crystal & symmetry & case & functional & remark & result & measured \\
\hline
O3 Sn1 Zn1 & P2/c & - & B3LYP+D3(BJ) & - & theoretical widest gap near the Fermi level 1.051 eV; theoretical gap between filled and empty levels 1.051 eV & O3 Sn1 Zn1 (phase not stated): band gap 3.5 eV (1e+20 carriers per cm³) \\
In4 S2 Se1 Te1 & P3m1 & - & PET-OMat-S+D3(BJ) (machine-learned potential) & - & formation energy -0.5 eV per atom & - \\
S8 Si1 Sn3 & - & neutral S vacancy (V$_\text{S}$) (site 2 of 3) in a sheet, 24-atom cell & DFT-LDA & doubtful & ionization energy 6.0 eV & - \\
Br1 H1 Sr1 & P4/nmm & S at the Br position (S$_\text{Br}$), 1 in 16 & GGA-PBE & - & theoretical widest gap near the Fermi level 3.167 eV; theoretical gap between filled and empty levels 0.539 eV & - \\
Mo1 N1 & P6$_3$/mmc & Ti at the Mo position (Ti$_\text{Mo}$) (site 1 of 2), 1 in 16 & PET-OMat-S (machine-learned potential) & - & substitution energy -2.9 eV & - \\
TiPdSi2 & Pmn21 & - & MACE-MPA-0 (machine-learned potential) & - & bulk modulus 141 GPa & - \\
Ag1 Al2 Co1 & P4/mmm & (110) slab, 8.1 Å film & PET-OMat-S (machine-learned potential) & - & surface energy 1.3 J/m² & - \\
tetragonal PtS & - & - & PET-OMat-S (machine-learned potential) & - & formation energy -0.4 eV per atom & formation enthalpy -81.6 kJ/mol (cooperite) \\
Mo3S4Se2 & - & neutral S-on-Se antisite (site 2 of 2) in a sheet, 27-atom cell, from the pure elements & MACE-MPA-0 (machine-learned potential) & - & formation energy -0.3 eV & - \\
Bi1 La4 Pt4 Sb3 & P-43m & - & GGA-PBEsol & - & shear modulus (Hill average) 33.68 GPa; Young's modulus (Hill average) 90.22 GPa; highest zone-centre vibration of the computed cell 167.5 cm⁻¹; energy of mixing from LaPtBi and LaPtSb in the F-43m structure 0.820 meV/atom; Poisson's ratio (Hill average) 0.339; longitudinal speed of sound in a polycrystal 3.698 km/s & - \\
O3 Si1 Zn1 & Imm2 & N at the O position (N$_\text{O}$) (site 3 of 4), 1 in 30 & BLYP & - & theoretical widest gap near the Fermi level 1.742 eV; theoretical gap between filled and empty levels 0.928 eV & - \\
K2Na5AgSe4 & Cm & - & GGA-PBE & - & formation energy -0.9 eV per atom & - \\
O6 Te1 Y2 & R-3 & (10-11) slab, 14.7 Å film & GGA-PBE & doubtful: it includes the strain energy of another functional's geometry & surface energy 0.7 J/m² & - \\
HfTiBr6Cl2 & P2 & - & PET-MAD-S 1.6+D3(BJ) (machine-learned potential) & - & formation energy -1.8 eV per atom & - \\
Cd2 S1 Se1 & R-3m & neutral Se vacancy (V$_\text{Se}$), 28-atom cell & r2SCAN meta-GGA & - & density of states within about 0.4 eV of the Fermi level 0.127 states/eV per atom & - \\
Cu5ZnS4Te2 & P3m1 & Sb substituting for Te (5-fold site), 1 in 6 & GGA-PBE & - & lattice constant a 3.842 Å; lattice constant c 19.56 Å; mean distance from the doped site to its 5 nearest neighbours 2.624 Å; change in volume per atom -0.991 % & - \\
Ge2 Sb1 Sc1 Te5 & P3m1 & neutral Ge vacancy (V$_\text{Ge}$) (site 2 of 2), 36-atom cell, from the pure elements & PET-OMAD-S (machine-learned potential) & doubtful: it includes the strain energy of another functional's geometry & formation energy 0.5 eV & - \\
Ga1 In1 O4 Zn1 & R3m & neutral Zn-on-Ga antisite (Zn$_\text{Ga}$), 28-atom cell, from the pure elements & GGA-PBE & doubtful: it includes the strain energy of another functional's geometry & formation energy 2.5 eV & - \\
Cd2 Mg1 O6 Zn3 & C222 & neutral Mg-on-Zn antisite (Mg$_\text{Zn}$) (site 2 of 2), 24-atom cell & GGA-PBE & - & theoretical widest gap near the Fermi level 0.675 eV; theoretical gap between filled and empty levels 0.675 eV & - \\
Pd1 Pt1 Si2 & P2$_1$/m & - & PET-OMAD-S (machine-learned potential) & - & volume 15 Å³ per atom & - \\
CdZnSSe & P3m1 & neutral Se vacancy, 36-atom cell & HSE06@PBE & - & theoretical widest gap near the Fermi level 2.515 eV; theoretical gap between filled and empty levels 2.515 eV & Cd0.5Zn0.5S0.5Se0.5 (wurtzite, P63mc): band gap 2.45 eV (film, 300 K, optical transmission) \\
Mg1 O3 Si1 & C2/m & (001) slab, 5.6 Å film & GGA-PBE & - & ionization energy 6.4 eV & - \\
wurtzite InN & - & - & r²SCAN+D4 & - & theoretical gap between filled and empty levels 0.099 eV & - \\
Cr2 Mn1 O4 & F-43m & - & GGA-PBEsol & - & largest spin moment on one atom 3.798 μB & - \\
F4 Mg1 Zn1 & I4$_1$md & - & SevenNet-l3i5 (machine-learned potential) & - & formation energy -3.0 eV per atom & - \\
B2 ScAg & Pm-3m & - & revPBE & - & density of states within about 0.2 eV of the Fermi level 0.817 states/eV per atom; mean Fermi velocity 4.508 10⁵ m/s & - \\
Cu2HgSiSe4 & I-4 & Bi substituting for Si, 1 in 4 & GGA-PBE & - & lattice constant a 5.782 Å; lattice constant c 11.63 Å; mean distance from the doped site to its 4 nearest neighbours 2.770 Å; change in volume per atom 3.577 % & - \\
C1 Ge2 K2 S1 & P3m1 & (11-20) slab, 7.0 Å film & PBEsol+D3(BJ) & - & electron affinity 1.3 eV & - \\
In1 O3 Sc1 & R3c & - & GGA-PBEsol & - & formation energy -2.6 eV per atom & - \\
BAlSb2 & R3m & neutral Al vacancy, 28-atom cell & GGA-PBE & - & density of states within about 0.4 eV of the Fermi level 0.203 states/eV per atom & - \\
Al2 Co1 Cu1 & P4/mmm & neutral Al vacancy (V$_\text{Al}$), 32-atom cell & GGA-PBEsol & - & density of states within about 0.4 eV of the Fermi level 0.459 states/eV per atom & - \\
Hf3 Si2 & P4/mbm & - & vdW-DF2 & - & density of states within about 0.4 eV of the Fermi level 0.671 states/eV per atom & - \\